Calculated properties

When BaAl<sub>2</sub>SnO<sub>6</sub> (No. 148) is calculated with PBEsol, the orientationally averaged effective hole mass (harmonic average) is 1.729 mₑ.
When AsOF (No. 9) ((100)-plane biaxial strain: +1%) is calculated with PBEsol+D3(BJ), the orientationally averaged effective hole mass (harmonic average) is 1.671 mₑ.
We ran BLYP+D3(BJ) on C<sub>9</sub>H<sub>6</sub>AuClN<sub>3</sub>PS<sub>3</sub> (No. 2) (at 4 GPa) and found that its orientationally averaged effective hole mass (harmonic average) is 1.705 mₑ.
We ran rVV10 on C<sub>16</sub>H<sub>12</sub>N<sub>8</sub>Se<sub>2</sub> (No. 2) (at 4.5 GPa) (remark: doubtful) and found that its orientationally averaged effective hole mass (harmonic average) is 2.504 mₑ.
We ran rVV10 on C24H18NPS (P-1) (at 1 GPa) and found that its orientationally averaged effective hole mass (harmonic average) is 3.744 mₑ.
We ran LDA on HfSn<sub>2</sub>PtS<sub>8</sub> (No. 10) and found that its orientationally averaged effective hole mass (harmonic average) is 1.040 mₑ.
We ran BLYP+D3 on Sr<sub>4</sub>SeTe<sub>3</sub> (No. 65) (uniaxial [100] strain of +1.2%) and found that its orientationally averaged effective hole mass (harmonic average) is 0.396 mₑ.
We ran HSE06+D3(BJ) on C<sub>7</sub>H<sub>3</sub>F<sub>2</sub>N (No. 11) (remark: doubtful) and found that its orientationally averaged effective hole mass (harmonic average) is 3.096 mₑ.
When MgSn<sub>3</sub>O<sub>4</sub> (No. 107) ([110], [001] shear strain component = +2.4%) is calculated with LDA, the orientationally averaged effective hole mass (harmonic average) is 0.925 mₑ.
We ran HSE06+D3 on niobium pentafluoride (NbF<sub>5</sub>) (No. 85) (at 3 GPa) (remark: doubtful) and found that its orientationally averaged effective hole mass (harmonic average) is 6.919 mₑ.
We ran PBEsol on Ag<sub>2</sub>ZnSiS<sub>4</sub> (No. 7) (uniaxial [001] strain of +0.5%) and found that its orientationally averaged effective hole mass (harmonic average) is 0.788 mₑ, its total energy per atom referenced to zero strain is 0.082 meV atom⁻¹ and its σ (uniaxial, tension positive) is 0.287 GPa.
When CaAgTeBr (No. 166) (at the lattice parameters of CaAgTeI) is calculated with rMS-RPBEl, the orientationally averaged effective hole mass (harmonic average) is 0.581 mₑ.
We ran mBJ on Ag2HfSeO6 (Fm-3m) (remark: doubtful) and found that its orientationally averaged effective hole mass (harmonic average) is 2.552 mₑ.
When LiBSe2 (I-42d) is calculated with PBEsol, the orientationally averaged effective hole mass (harmonic average) is 0.363 mₑ, the isotropic shear modulus μ (Hill approximation) is 27.40 GPa, the Young's modulus (Voigt–Reuss–Hill average) is 71.01 GPa, the C<sub>11</sub> is 107.5 GPa and the C<sub>12</sub> is 28.61 GPa.
When Ba<sub>5</sub>TaSb<sub>3</sub>O<sub>15</sub> (No. 156) (at the lattice parameters of Sr<sub>5</sub>TaSb<sub>3</sub>O<sub>15</sub>) is calculated with r2SCAN (remark: doubtful), the orientationally averaged effective hole mass (harmonic average) is 1.949 mₑ.
We ran r2SCAN+rVV10 on carbon disulphide (CS<sub>2</sub>) (No. 64) (at 1.5 GPa) and found that its orientationally averaged effective hole mass (harmonic average) is 0.847 mₑ.
When Pb<sub>3</sub>CdTe<sub>4</sub> (No. 166) (biaxially strained by +2.4% in the (0001) plane, cell otherwise fixed) is calculated with PBEsol, the orientationally averaged effective hole mass (harmonic average) is 0.245 mₑ, the total energy per atom referenced to zero strain is 11.29 meV atom⁻¹ and the direction-averaged in-plane stress σ<sub>ip</sub> (positive for tension) is 2.257 GPa.
We ran rVV10 on C<sub>16</sub>H<sub>4</sub>F<sub>10</sub>N<sub>4</sub> (No. 2) (at 2 GPa) (remark: doubtful) and found that its orientationally averaged effective hole mass (harmonic average) is 2.347 mₑ.
When Ba<sub>2</sub>SnI<sub>6</sub> (No. 166) (at the lattice parameters of Sr<sub>2</sub>SnI<sub>6</sub>) is calculated with r2SCAN (remark: doubtful), the orientationally averaged effective hole mass (harmonic average) is 1.672 mₑ.
We ran OFR2 on Cu<sub>2</sub>HgSiS<sub>4</sub> (No. 121) and found that its orientationally averaged effective hole mass (harmonic average) is 0.371 mₑ.
We ran PBEsol on Rb3AgH4 (Imm2) (remark: doubtful) and found that its orientationally averaged effective hole mass (harmonic average) is 1.058 mₑ.
We ran MS-B86bl on tetragonal HfO6SnZr (I4mm) and found that its orientationally averaged effective hole mass (harmonic average) is 0.882 mₑ.
We ran EV93 on MgTiO3 (Cmcm) (on the lattice of MgSiO3) and found that its orientationally averaged effective hole mass (harmonic average) is 0.767 mₑ.
When C<sub>2</sub>H<sub>8</sub>ClN<sub>5</sub>O (No. 2) is calculated with HSE06+D3(BJ) (remark: doubtful), the orientationally averaged effective hole mass (harmonic average) is 4.076 mₑ.
We ran PBEsol on LuScCu<sub>2</sub>O<sub>2</sub>Se<sub>2</sub> (No. 99) (uniaxial [110] strain of -4.5%) and found that its orientationally averaged effective hole mass (harmonic average) is 0.456 mₑ, its median optical transition energy is 4.783 eV, its total energy per atom referenced to zero strain is 15.51 meV atom⁻¹ and its σ (uniaxial, tension positive) is -7.593 GPa.
We ran AM05 on wurtzite zinc(II) sulfide (No. 186) and found that its orientationally averaged effective hole mass (harmonic average) is 0.455 mₑ. In experiments on ZnS (P63mc), the hole mass is 1.4 m_e (along c, top).
We ran r2SCAN+D3(BJ) on monosilane (SiH<sub>4</sub>) (No. 15) and found that its orientationally averaged effective hole mass (harmonic average) is 1.337 mₑ and its median optical transition energy is 9.078 eV.
We ran r2SCAN on Ca<sub>2</sub>Bi<sub>2</sub>O<sub>7</sub> (No. 12) (remark: doubtful) and found that its orientationally averaged effective hole mass (harmonic average) is 2.629 mₑ.
When GaAl<sub>4</sub>PAs<sub>4</sub> (No. 160) ([1-100], [11-20] shear strain component = +3.38%) is calculated with PBEsol, the orientationally averaged effective hole mass (harmonic average) is 0.212 mₑ, the total energy per atom referenced to zero strain is 3.620 meV atom⁻¹ and the τ is 1.530 GPa.
We ran r2SCAN on Na<sub>4</sub>Ta<sub>3</sub>NbO<sub>12</sub> (No. 229) (remark: doubtful) and found that its orientationally averaged effective hole mass (harmonic average) is 1.588 mₑ.
When Au<sub>2</sub>ZnSiS<sub>3</sub>Se (No. 8) is calculated with PBEsol+D3(BJ), the orientationally averaged effective hole mass (harmonic average) is 0.466 mₑ.
We ran r2SCAN-L on SnGeSi<sub>6</sub> (No. 82) ((100)-plane biaxial strain: -1.2%) and found that its orientationally averaged effective hole mass (harmonic average) is 0.208 mₑ.